Simulation summary

Within DFT (LDA), MoPt₅ (space group Cm) (+1% equibiaxial strain in (001)) is found to have a density of states within about 0.2 eV of the Fermi level of 0.961 states/eV per atom, an energy relative to the unstrained cell of 2.910 meV/atom and a mean in-plane stress, positive in tension of 3.312 GPa.

Within DFT (r2SCAN), a freestanding sheet of ordered As₂Se₁.₅S₁.₅ (remark: doubtful) is found to have an electron affinity of 3.6 eV.

Ba₂TiPbO₆ (space group P4/mmm) was studied in DFT (LDA) (remark: doubtful: it includes the strain energy of another functional's geometry), where its formation energy equals -2.7 eV per atom.

Within CHGNet 0.3.0 (machine-learned potential), LuIn₃ (space group Pm3̄m) (-2.4% equibiaxial strain in (001)) is found to have an energy relative to the unstrained cell of 1.840 meV/atom and a mean in-plane stress, positive in tension of -0.610 GPa.

Ca3TiCAs2 (space group P-6m2) was studied in DFT (PBE), where its lattice constant a equals 3.821 Å, its lattice constant c equals 12.88 Å, its density equals 3.366 g/cm³ and its mean distance to the nearest neighbour equals 2.628 Å.

ScAlO₃ (space group R3c) was studied in HSEsol, where its computed band gap equals 6.6 eV.

GaAl₂PAs₂ (space group Cm) was studied in GFN1-xTB (tight binding), where its volume equals 22 Å³ per atom.

Measurements on TlSbTe2 (R-3m) find a volume of 32.93 Å³/atom (diffraction). TlSbTe₂ (space group P4/mmm) was studied in DFT (PBEsol), where its volume equals 29 Å³ per atom.